Calculated properties

HSE06 gives the neutral mercury vacancy (V_Hg) (site 1 of 3) in Cd2 Hg3 S1 Te4 (Cm) (30-atom host supercell, chemical potentials taken from the elemental phases) (remark: doubtful: it includes the strain energy of another functional's geometry) an E_f of 2.09 eV.
WC gives the neutral niobium vacancy (V_Nb) in Nb1 Si2 (P3112) (27-atom simulation cell, Si-rich chemical potentials) (remark: doubtful: it includes the strain energy of another functional's geometry) an E_f of 2.20 eV.
PBEsol+D3(BJ) predicts that O2 Pb1(100) surface (Pnma) (d_slab = 4.1 Å) has a valence band maximum below the vacuum level of 7.08 eV.
PBEsol predicts that Hf4Zr2VSb2 (Amm2) has an E_form of -0.38 eV/atom.
LDA gives the (11-20) surface of RbCdIrCl6 (P312) (9.8 Å film) an E_vac − E_CBM of 5.50 eV.
HSE06 gives the neutral antimony vacancy (V_Sb) (next to 1 Hf, 2 Mo and 3 Sb) in Hf1 Mo1 Sb4 (Cm) (48 atoms/cell) a calculated highest occupied to lowest unoccupied eigenvalue gap of 0.000 eV.
HSE06 predicts that Hf2 Ru1 Si2(010) surface (C2/m) (d_slab = 4.0 Å) (remark: doubtful: it includes the strain energy of another functional's geometry) has a surface energy of 2.53 J/m2.
In experiments on Ti2N (I41/amd), the volume is 12.58 Å³/atom (diffraction). PBEsol predicts that delta′-Ti2N has a cell volume per atom of 12.3 Å³ per atom.
PBEsol predicts that Hf4 Ni1 Si1 (I422) has an average DOS within approximately ±0.4 eV of the Fermi level of 1.048 states/eV per atom.
optB86b-vdW gives the neutral silicon vacancy (V_Si) (site 1 of 2) in 6R-CaSi2 (R-3m) (24 atoms/cell) (remark: doubtful) an average DOS within approximately ±0.4 eV of the Fermi level of 0.243 states/eV per atom.
PET-OMAD-S+D3(BJ) (machine-learned potential) predicts that Al3As2Sb (Pmn21) has a compression modulus of 65 GPa.
HSE06 gives Ge1 O4 Ti1(100) surface (I-4m2) (d_slab = 3.7 Å) a valence band maximum below the vacuum level of 9.25 eV.
WC gives Ga1 In1 Sb2(110) surface (I-42d) (d_slab = 8.9 Å) a valence band maximum below the vacuum level of 4.49 eV.
PBEsol predicts that Ag2 Al1 Te3(010) surface (Cc) (d_slab = 6.6 Å) has a surface energy of 0.37 J/m2.
HSE06 gives a neutral Te vacancy (next to 3 Ba and 3 La) in Ba4La3YTe8 (R-3m) (32-atom cell, from the pure elements) (remark: doubtful: it includes the strain energy of another functional's geometry) an E_f of 4.44 eV.
M11 gives Ge12 Si1 Sn3 (P3m1) (remark: doubtful) a calculated widest gap in the density of states around E_F of 2.644 eV and a calculated highest occupied to lowest unoccupied eigenvalue gap of 2.644 eV.